DFT results

| Crystal | Space group | System | Functional | Calculated largest spacing between adjacent energy levels near the Fermi level [eV] | Calculated energy of the lowest unoccupied state relative to the highest occupied state [eV] | expt. |
|---|---|---|---|---|---|---|
| Mg3Ga2GeO8 | Cm | - | HSE06 | 4.023 | 4.023 | - |
| orthorhombic HgO | - | point defect Sn_{Hg}, sublattice concentration 1/16 | HSE06 | 1.512 | 1.512 | undoped HgO (Pnma): band gap = 2.19 eV (powder, photoconductivity) |